Simulation summary

| Compound | Space group | System | experiment | Theory | Remark | Result |
|---|---|---|---|---|---|---|
| Ta₂Se₃S | #156 | - | - | PBE+D3(BJ) | - | unit-cell parameter a 3.409 Å; c-axis lattice parameter 12.13 Å |
| beta-SiC | - | Al-on-Si substitution (Al_Si), 1 in 27 | - | DFT-PBEsol | - | unit-cell parameter a 4.376 Å; ⟨d⟩ from the doped site to its 4 NNs 1.980 Å; change in average atomic volume 0.609 % |
| wurtzite BeO | P63mc | under +2.4% of biaxial strain in the (0001) plane | unstrained BeO (P63mc): a = 2.69 Å | DFT-PBE | - | unit-cell parameter a 2.779 Å; c-axis lattice parameter 4.368 Å |
| NaCl-type NdS | - | - | a = 5.69 Å | DFT-PBEsol | - | unit-cell parameter a 5.674 Å |
| B₂NAs | #12 | - | - | DFT-PBEsol | - | unit-cell parameter a 12.80 Å; unit-cell edge length b 2.618 Å; c-axis lattice parameter 5.346 Å; theoretical density 4.264 g cm⁻³; average nearest-neighbor distance ⟨dNN⟩ 1.628 Å; β (conventional cell) 106.0 degrees |
| MnSe | R-3m | - | - | DFT-PBEsol | - | unit-cell parameter a 3.750 Å; c-axis lattice parameter 9.146 Å |
| Ta | - | thin (001)-oriented layer, about 10 Å thick | - | DFT-PBE | - | unit-cell parameter a 3.319 Å; average nearest-neighbor distance ⟨dNN⟩ 2.797 Å; thickness t measured between outermost atomic centres 7.940 Å |
| cubic Heusler Mn₃Ga | - | Fe-on-Mn substitution (Fe_Mn) (next to 8 Mn), 1 in 24 | - | DFT-PBE | not the ground state | unit-cell parameter a 5.746 Å; ⟨d⟩ from the doped site to its 8 NNs 2.471 Å; change in average atomic volume -0.285 % |
| LaB₅C | #99 | N-on-C substitution (N_C), 1 in 4 | - | DFT-PBE | - | unit-cell parameter a 4.183 Å; c-axis lattice parameter 3.929 Å; ⟨d⟩ from the doped site to its 5 NNs 1.690 Å; change in average atomic volume 0.251 % |
| LaIrGe₃ | #107 | - | a = 4.434 Å (single crystal, 300 K, single-crystal X-ray diffraction) | DFT-r2SCAN | - | unit-cell parameter a 4.447 Å; c-axis lattice parameter 10.10 Å |
| BeMgO₂ | #156 | - | - | DFT-PBE | - | unit-cell parameter a 3.031 Å; c-axis lattice parameter 4.845 Å |
| LiSn2As2 | R-3m | - | - | DFT-PBEsol | - | unit-cell parameter a 3.984 Å; c-axis lattice parameter 24.90 Å; theoretical density 5.738 g cm⁻³; average nearest-neighbor distance ⟨dNN⟩ 2.712 Å; smallest interatomic separation 2.694 Å |
| Sn₂CSi | #156 | - | - | DFT-PBE | - | unit-cell parameter a 3.912 Å; c-axis lattice parameter 6.600 Å; theoretical density 5.270 g cm⁻³; average nearest-neighbor distance ⟨dNN⟩ 2.328 Å; smallest interatomic separation 2.225 Å |
| Al₄PAs₃ | #25 | - | - | DFT-PBEsol | - | unit-cell parameter a 3.980 Å; unit-cell edge length b 7.960 Å; c-axis lattice parameter 5.624 Å; theoretical density 3.389 g cm⁻³; average nearest-neighbor distance ⟨dNN⟩ 2.417 Å; average distance between As and its 4 nearest neighbours 2.454 Å |
| SnGeSe₂ | #11 | - | - | rev-vdW-DF2 | - | unit-cell parameter a 4.449 Å; unit-cell edge length b 4.041 Å; c-axis lattice parameter 11.40 Å; theoretical density 5.660 g cm⁻³; average nearest-neighbor distance ⟨dNN⟩ 2.650 Å; β (conventional cell) 90.61 degrees |
| Cd₂SeTe | #115 | Sb-on-Te substitution (Sb_Te), 1 in 8 | - | DFT (LDA) | - | unit-cell parameter a 4.375 Å; c-axis lattice parameter 6.191 Å; ⟨d⟩ from the doped site to its 4 NNs 2.687 Å; change in average atomic volume -0.212 % |
| HfZr3N4 | P-6m2 | B substituting for N (next to 3 Hf and 3 Zr), 1 in 16 | - | DFT-r2SCAN | - | unit-cell parameter a 3.190 Å; c-axis lattice parameter 10.97 Å; ⟨d⟩ from the doped site to its 6 NNs 2.309 Å; change in average atomic volume 1.237 % |
| Cs2SiAs2 | Ibam | - | a = 7.571, b = 14.425, c = 6.42 Å (diffraction, on the paper's own axes) | DFT-PBEsol | - | unit-cell parameter a 7.542 Å; unit-cell edge length b 14.41 Å; c-axis lattice parameter 6.415 Å |
| W₂MoS₃Se₃ | - | freestanding sheet | - | DFT-PBEsol | - | unit-cell parameter a 3.209 Å; unit-cell edge length b 16.64 Å; thickness t measured between outermost atomic centres 3.425 Å |
| O3-NaRhO₂ | - | Mg-on-Na substitution (Mg_Na), under -3% of biaxial strain in the (0001) plane, 14.3% Mg | - | DFT-PBEsol | - | unit-cell parameter a 3.028 Å; c-axis lattice parameter 15.54 Å; ⟨d⟩ from the doped site to its 6 NNs 2.176 Å; change in average atomic volume -1.532 % |
| InGa₃As₂Sb₂ | #156 | Al-on-Ga substitution (Al_Ga) (site 3 of 3), under +1.6% of biaxial strain in the (0001) plane, 1 in 12 | - | DFT-PBE | - | unit-cell parameter a 4.360 Å; c-axis lattice parameter 14.14 Å; ⟨d⟩ from the doped site to its 4 NNs 2.627 Å; change in average atomic volume -0.049 % |
| cubic BN | - | C-on-N substitution (C_N), 1 in 27 | - | DFT-PBEsol | - | unit-cell parameter a 3.614 Å; ⟨d⟩ from the doped site to its 4 NNs 1.578 Å; change in average atomic volume 0.562 % |
| Hf₄CrN₅ | #87 | - | - | DFT-PBEsol | - | unit-cell parameter a 6.988 Å; c-axis lattice parameter 4.456 Å |
| PdCuSn₂ | #58 | - | - | DFT-PBEsol | - | unit-cell parameter a 5.267 Å; unit-cell edge length b 7.042 Å; c-axis lattice parameter 4.099 Å; theoretical density 8.899 g cm⁻³; average nearest-neighbor distance ⟨dNN⟩ 2.654 Å; smallest interatomic separation 2.634 Å |
| La2O2Se | P-3m1 | S substituting for Se, 1 in 6 | - | DFT-PBE | - | unit-cell parameter a 4.093 Å; c-axis lattice parameter 7.146 Å; ⟨d⟩ from the doped site to its 6 NNs 3.098 Å; change in average atomic volume -0.770 % |
| calcite-type ScBO₃ | - | N-on-O substitution (N_O), 8.33% N | - | DFT-PBE | - | unit-cell parameter a 4.803 Å; c-axis lattice parameter 15.53 Å; average distance from the dopant site to its nearest neighbor 1.444 Å; change in average atomic volume 1.159 % |
| Bi₂O₂Se | #139 | Cl-on-Se substitution (Cl_Se), 1 in 5 | - | DFT-PBE | - | unit-cell parameter a 3.968 Å; c-axis lattice parameter 12.23 Å; ⟨d⟩ from the doped site to its 20 NNs 3.604 Å; change in average atomic volume 0.684 % |
| Zr | - | thin (0001)-oriented layer, about 8 Å thick | - | DFT-PBE | - | unit-cell parameter a 5.044 Å; average nearest-neighbor distance ⟨dNN⟩ 2.987 Å; thickness t measured between outermost atomic centres 5.927 Å |
| wurtzite CdO | P63mc | - | CdO (Fm-3m): density = 8.3 g/cm³ | DFT-PBEsol | - | unit-cell parameter a 3.635 Å; c-axis lattice parameter 5.671 Å; theoretical density 6.573 g cm⁻³; average nearest-neighbor distance ⟨dNN⟩ 2.189 Å; smallest interatomic separation 2.189 Å |
| θ-Al2O3 | C2/m | - | a = 11.795, b = 2.91, c = 5.621 Å (powder, diffraction structure refinement, on the paper's own axes) | DFT-PBE | - | unit-cell parameter a 11.94 Å; unit-cell edge length b 2.941 Å; c-axis lattice parameter 5.671 Å; β (conventional cell) 104.0 degrees |
| Li₄NH | #88 | O-on-N substitution (O_N), 1 in 10 | - | DFT-r2SCAN | - | unit-cell parameter a 4.827 Å; c-axis lattice parameter 9.816 Å; ⟨d⟩ from the doped site to its 8 NNs 2.064 Å; change in average atomic volume -0.374 % |
| GaSe | - | freestanding sheet | - | DFT-PBEsol | - | unit-cell parameter a 3.744 Å; unit-cell edge length b 6.478 Å; average nearest-neighbor distance ⟨dNN⟩ 2.445 Å; thickness t measured between outermost atomic centres 4.782 Å; average distance between Se and its 3 nearest neighbours 2.460 Å |